Calculated properties

[r2SCAN] La3Mg3Ni2Au [P-6]: net moment = 0.00 μB/atom
[r²SCAN+rVV10] Pa3Bi [#139]: net moment = 0.00 μB/atom
[r2SCAN] D019 Fe3Sn [#194]: net moment = 2.00 μB/atom; vs expt.: saturation moment per atom = 1.7 μB (single crystal, 2 K, SQUID magnetometry)
[r2SCAN] RbMgInF6 [F-43m]: net moment = 0.00 μB/atom
[r2SCAN] Pd2HfIn [#225]: net moment = 0.00 μB/atom
[r2SCAN] Mn3Fe6Ga3Ge2 [#47] (remark: the magnetic order is undecided): net moment = 1.51 μB/atom
[r²SCAN+rVV10] CsSrBr3 [Pnma]: net moment = 0.00 μB/atom
[r2SCAN] ZrCu2P2 [#164]: net moment = 0.00 μB/atom